DFT results

[DD-PBE0] triclinic SnPbCl2I2 (P-1, No. 2): computed direct gap E_g,dir = 3.355 eV
[HSE06] KCd2InSe4 (I-42m), +1% biaxial strain in the (001) plane (remark: doubtful: it relaxed to a cell whose proportions differ from the given one's by over 8%): computed direct gap E_g,dir = 1.605 eV, energy relative to the unstrained structure = 0.418 meV atom⁻¹, mean in-plane stress σ_∥ (positive = tensile) = 0.208 GPa
[DD-PBE0] tetragonal Ba2InO3F (P4/nmm, No. 129): computed direct gap E_g,dir = 5.418 eV
[HISS] tetragonal LaCuOTe (P4/nmm, No. 129): computed direct gap E_g,dir = 2.674 eV [experimental value: band gap = 2.31 eV (298 K, bulk sample)]
[r²SCAN+rVV10] vacancy-ordered double perovskite Cs2SnBr6 (Fm-3m): computed direct gap E_g,dir = 1.761 eV
[GW (G0W0 from HSE06)] high-pressure delta-V2O5, +1.5% shear deformation between [001] and [010]: computed direct gap E_g,dir = 3.022 eV [experimental value: unstrained V2O5 (Pmmn): smallest direct gap = 2.3 eV (powder, diffuse reflectance)]
[HISS+SOC] BaIrRhO6 (P312), +1% uniaxial strain along [0001], other dimensions held (remark: doubtful): computed direct gap E_g,dir = 0.520 eV
[r²SCAN+SOC] rhombohedral Si3Ge7 (R3m, No. 160), +2% biaxial strain parallel to (0001), zero out-of-plane strain: computed direct gap E_g,dir = 0.379 eV